DFT results

Within PBE, a neutral C vacancy in tetragonal SrC2 in I4/mmm (24-atom cell) is found to have a computed widest gap near the Fermi level of 1.018 eV and a computed gap between filled and empty levels of 0.000 eV.
Within PBE, the rhombohedral InGaSbAs(11-20) surface in R3m, #160 (6.5 Å slab) (remark: doubtful: it includes the strain energy of another functional's geometry) is found to have a surface energy of 0.49 J/m2.
A (110) film of ScVSi4 (about 8 Å thick (on the ordered crystal's own axes), with La for the outermost Sc) was studied in r2SCAN (remark: doubtful: the cells may differ in a second way, such as a distortion that only some of them made, so their differences needn't come from the stated change), where its work function equals 3.29 eV.
tetragonal Na2MnCoAs2 in P-4m2, #115 was studied in optB88-vdW (remark: doubtful), where its density of states within about 0.4 eV of the Fermi level equals 0.583 states/eV per atom, its spin polarisation near the Fermi level equals -3.16 % and its largest spin moment on one atom equals 2.172 μB.
The (110) surface of MgCrO4 in I41/amd (9.4 Å film) was studied in MACE-MPA-0 (machine-learned potential), where its surface energy equals 0.54 J/m2.
Within RPBE, a neutral Si-on-Nb antisite in NbSi2 in P3212 (27-atom cell) is found to have a density of states within about 0.4 eV of the Fermi level of 0.321 states/eV per atom.
As measured, bulk ZrO2 (P21/c) has a band gap of 5.5 eV. the monoclinic zirconium dioxide(010) surface in P2_1/c, #14 (5.2 Å slab) was studied in PBE, where its computed band gap equals 2.12 eV.
the rhombohedral Li3Ga2(0001) surface in R-3m, #166 (18.4 Å slab) was studied in PBE, where its density of states within about 0.2 eV of the Fermi level equals 0.357 states/eV per atom.